## Mn8CN [Fm-3m]
MACE-MPA-0 (machine-learned potential) results
shear modulus (Hill average): 100.6 GPa
Young's modulus (Hill average): 245.2 GPa
elastic constant C11: 326.2 GPa
elastic constant C12: 54.68 GPa
elastic constant C44: 82.21 GPa
Poisson's ratio (Hill average): 0.218

## LuBiAl2O6 [P4/mmm]
DFT-r2SCAN results
remark: doubtful
hole mass (harmonic mean over directions): 1.017 m_e

## Ga5AlAs6 [C222]
DFT-PBE results
energy of formation: -0.4 eV/atom

## 2H-SiC [P6_3mc], -0.5% uniaxial strain along [11-20]
DFT-PBEsol results
lowest optical phonon at the zone centre (negative if imaginary): 252.8 cm⁻¹

## PdAuSn2 [P-3m1], -1% uniaxial strain along [0001]
DFT-PBE results
density of states within about 0.2 eV of the Fermi level: 0.375 states/eV per atom
mean Fermi velocity: 9.171 10⁵ m/s
energy relative to the unstrained cell: 0.931 meV/atom
uniaxial stress, positive in tension: -0.927 GPa

## Co2PtNi5 [P4/mmm]
SevenNet-l3i5 (machine-learned potential) results
bulk modulus: 245 GPa

## CdSnSSe [P4/mmm], at 2 GPa
DFT-PBE results
change in volume: -3.171 %

## rock-salt YbO
DFT-r2SCAN results
calculated band gap: 0.0 eV
experimental value: YbO (Fm-3m): band gap 0.25 eV (film, optical absorption)

## L12 MnPt3 [Pm-3m]
DFT-PBEsol results
volume: 15 Å³/atom
experimental value: volume 14.80 Å³/atom (diffraction)

## thortveitite-type In2Ge2O7
DFT-PBE results
shortest distance from In to its first shell of neighbours: 2.145 Å
longest distance from In to its first shell of neighbours: 2.252 Å

## IrCo3 [Pm-3m], on the lattice of TiCo3
DFT-PBEsol results
remark: doubtful
density of states within about 0.2 eV of the Fermi level: 1.516 states/eV per atom
spin polarisation near the Fermi level: -6.47 %

## Hf2CN [C2/m], R-3m order
SevenNet-l3i5 (machine-learned potential) results
energy relative to the C2/m order: -16.81 meV/atom

## ordered Hf0.5Zr0.5S2 [I-4m2], at 5 GPa
DFT-PBEsol results
volume: 21 Å³/atom

## Na2TaAsO6 [R-3]
DFT-PBE results
hole mass (harmonic mean over directions): 2.239 m_e

## ordered CuIn0.5Al0.5S2 [I-4]
DFT-PBEsol results
volume: 19 Å³/atom

## Ag11CuSn4 [Pmm2], +2.4% biaxial strain in the (001) plane, other dimensions held
PET-MAD-S 1.6 (machine-learned potential) results
energy relative to the unstrained cell: 10.86 meV/atom
mean in-plane stress, positive in tension: 3.676 GPa

## VSnAs2Cl2 [P2/m], at 1 GPa
rVV10 results
lattice constant a: 5.575 Å
lattice constant b: 3.277 Å
lattice constant c: 7.771 Å
density: 4.840 g/cm³
mean distance to the nearest neighbour: 2.473 Å
shortest distance from As to its first shell of neighbours: 2.433 Å

## In2AlSb3 [P3m1]
MACE-MPA-0 (machine-learned potential) results
energy of formation: -0.1 eV/atom

## Sr2MnS4 [I4/mmm]
PET-OMat-S (machine-learned potential) results
lowest optical phonon at the zone centre (negative if imaginary): -49.96 cm⁻¹

## ordered Sn0.2Si0.3Ge0.5 [I-4m2], -1.5% biaxial strain in the (100) plane
GFN1-xTB (tight binding) results
energy relative to the unstrained cell: 4.218 meV/atom
mean in-plane stress, positive in tension: -1.729 GPa

## Ge3C [P2/m], +1.2% biaxial strain in the (001) plane
SevenNet-l3i5 (machine-learned potential) results
volume: 18 Å³/atom

## ordered Sc0.5In0.25Al0.25N [P2/m]
DFT-r2SCAN results
remark: doubtful: it includes the strain energy of another functional's geometry
energy of formation: -1.3 eV/atom

## Ag2SiO3 [Cmcm]
DFT-PBEsol results
lowest optical phonon at the zone centre (negative if imaginary): 17.15 cm⁻¹

## Li2PbSi [P63/mmc]
revPBE results
calculated band gap: 0.0 eV